DFT results

formula & symmetry & case & method & remark & maximum zone-center phonon frequency (no LO-TO splitting) [cm-1] & measured \\
\hline
smithsonite (ZnCO3) & R-3c & -2% biaxial strain in the (11-20) plane & PBEsol & without LO-TO splitting & 1417 & unstrained ZnCO3 (R-3c): highest zone-centre phonon = 1408 cm⁻¹ (powder, Raman) \\
Al₅N₂P₃ & R3m & at the lattice parameters of Al₅N₂As₃ & r²SCAN & without LO-TO splitting & 695 & - \\
Ti₂NbV₂Fe & C2/m & ε_biax = -4.5% in the (100) plane & PBEsol & without LO-TO splitting & 416 & - \\
ordered Cd₀.₅Hg₀.₅S & Pmc2₁ & - & r²SCAN & without LO-TO splitting & 291 & - \\
NbPt2 & Fd-3m & - & SG4 & without LO-TO splitting & 310 & - \\
ordered In₀.₅Ga₀.₂₅Al₀.₂₅P & Pm & -3% [010] uniaxial strain & HSE06 & without LO-TO splitting & 428 & - \\
Sc₆RhP₂ & P6̄2m & - & HSE06 & without LO-TO splitting & 301 & - \\
V₂Cr₃ & I4/mmm & - & r²SCAN & without LO-TO splitting & 345 & - \\
Na3VS2Se2 & Fmm2 & - & PET-OMAD-S (machine-learned potential) & without LO-TO splitting & 471 & - \\
ordered Mg₀.₂₅Zn₀.₇₅Se₀.₅Te₀.₅ & Amm2 & - & PBEsol & without LO-TO splitting & 289 & - \\
Cu2Sb-type MnAlGe & P4/nmm & ε_biax = -1% in the (110) plane & r²SCAN & without LO-TO splitting & 358 & - \\
YCuOTe & P4/nmm & - & HSE06 & without LO-TO splitting & 490 & - \\
ScTi2InC & P4/mmm & - & r²SCAN & without LO-TO splitting & 620 & - \\
NbOsAs & F4̄3m & - & PBEsol & without LO-TO splitting & 218 & - \\
L21 MnCo₂Al & - & ε_biax = +0.8% in the (001) plane & HSE12s & doubtful; without LO-TO splitting & 267 & - \\
ordered ZnPbAs₀.₅PSb₀.₅ & C2 & - & PBEsol & without LO-TO splitting & 311 & - \\
Nb₂GaSb₃ & P4̄m2 & - & r²SCAN & without LO-TO splitting & 243 & - \\
Li₂TlPBr₆ & R3̄ & - & r²SCAN & without LO-TO splitting & 327 & - \\
K₂ZnTe₂ & Ibam & - & HSE06 & without LO-TO splitting & 185 & - \\
VCo₃Zn₂ & P4/mmm & - & HSE06 & without LO-TO splitting & 298 & - \\
RbIF6 & R-3 & - & SevenNet-0 (machine-learned potential) & without LO-TO splitting & 550 & - \\
ordered CaIn₀.₅Ga₀.₅As & P4mm & at 3 GPa & HSE06 & without LO-TO splitting & 272 & - \\
Hg₃SSeTe & P3m1 & - & r²SCAN & without LO-TO splitting & 242 & - \\
CaCdPH & P6₃mc & - & PBEsol+D3(BJ)-ATM & without LO-TO splitting & 1373 & - \\